In2CuAgS2Te2 (space group #5) was studied in optPBE-vdW, where its volume equals 28.4 Å3/atom. YPd2Al (space group P63/mmc) (at 9 GPa) was studied in optB86b-vdW, where its volume equals 17.3 Å3/atom. AlAuZr (space group #216) was studied in PBEsol, where its volume equals 20.3 Å3/atom. Within r²SCAN, WNb2 (space group #139) is found to have a volume of 17.2 Å3/atom. Within MS-PBEl, WCdBa2O6 (space group #87) (P = 6 GPa) is found to have a volume of 14.3 Å3/atom. Within HSE06+D3, orthorhombic Sb2S3 (under uniaxial strain of +2% in the [001] direction) is found to have a volume of 24.9 Å3/atom. Measurements on unstrained Sb2S3 (Pnma) find a volume of 24.22 Å³/atom (128 K, diffraction). V2Zr2CN (space group #10) was studied in HSEsol, where its volume equals 13.1 Å3/atom. Within optB86b-vdW, W2YB6 (space group #191) is found to have a volume of 9.6 Å3/atom. HgCs2ClBr3 (space group #71) (biaxial ε∥ = -0.5%, (100) plane) was studied in LDA, where its volume equals 35.2 Å3/atom. LaBa2SbO6 (space group #225) was studied in PBEsol, where its volume equals 16.0 Å3/atom. SnZn (space group #12) was studied in SevenNet-l3i5 (machine-learned potential), where its volume equals 22.7 Å3/atom. Within HSE06, SnAuCu (space group #131) is found to have a volume of 19.4 Å3/atom. GaPOSe3 (space group #1) was studied in MACE-MPA-0 (machine-learned potential), where its volume equals 25.3 Å3/atom. Within HSE06, L12 Pt3Zn (space group #221) is found to have a volume of 14.7 Å3/atom. In experiments on Pt3Zn (Pm-3m), the volume is 14.75 Å³/atom (diffraction). Within r²SCAN, V2YLaO8 (space group #82) is found to have a volume of 12.6 Å3/atom. Within AM05, VNb4C2N3 (space group #187) is found to have a volume of 10.4 Å3/atom. TlSe3Cl (space group #160) was studied in PBEsol, where its volume equals 29.9 Å3/atom. Within rigid-ion Morse (force field), ZnMgO2 (space group #123) (under uniaxial strain of +1% in the [110] direction) is found to have a volume of 9.3 Å3/atom. Within r²SCAN+D3(BJ)-ATM, AgBaAsO4 (space group #63) is found to have a volume of 16.7 Å3/atom. Within r²SCAN, SnAgSb (space group #216) (under uniaxial strain of +0.75% in the [001] direction) is found to have a volume of 26.4 Å3/atom. NiHf6Ge2 (space group #189) was studied in BEEF-vdW, where its volume equals 19.2 Å3/atom. Sn3NO4F3 (space group #146) (P = 2.5 GPa) was studied in r²SCAN (remark: doubtful: two programs disagree under PBEsol), where its volume equals 15.6 Å3/atom. Within PET-MAD-S 1.6 (machine-learned potential), V5In (space group Cmmm) is found to have a volume of 14.6 Å3/atom. Within r²SCAN, SnBa2GeO6 (space group #4) is found to have a volume of 17.8 Å3/atom. In2Ga3As4Sb (space group R3m) (-2% biaxial strain in the (0001) plane) was studied in HSE06, where its volume equals 25.6 Å3/atom. Within optB88-vdW, BiIn4Sb3 (space group #215) (under uniaxial strain of +1.6% in the [001] direction) is found to have a volume of 38.2 Å3/atom. AlGa3P2As2 (space group #160) was studied in GFN1-xTB (tight binding), where its volume equals 22.7 Å3/atom. LuFCl2 (space group #15) (P = 4 GPa) was studied in r²SCAN, where its volume equals 18.5 Å3/atom. Within PBEsol, Al4Ni3Fe (space group #123) (biaxial ε∥ = +2.4%, (100) plane) is found to have a volume of 11.9 Å3/atom. SnMg4S3Se2 (space group #44) was studied in HISS, where its volume equals 20.2 Å3/atom. HfCoP (space group P-62m) was studied in PBEsol, where its volume equals 13.3 Å3/atom. Within N12, 3R-GaCuO2 is found to have a volume of 10.9 Å3/atom. In experiments on it, the volume is 11.32 Å³/atom (diffraction).